First-principles data

Formula, Symmetry, Case, Functional, Theoretical band gap [eV], experiment
Sr2Au6In, #225, -, MS1, 0.00, -
Sr4PbO5, #79, -, PBEsol, 2.64, -
Cr3Rh13, #38, -, mBEEF, 0.00, -
delafossite copper gallium oxide, -, "+3.38% shear, axes [1-100] and [0001]", WC, 0.90, "unstrained CuGaO2 (R-3m): band gap = 2.55 eV (powder, optical absorption)"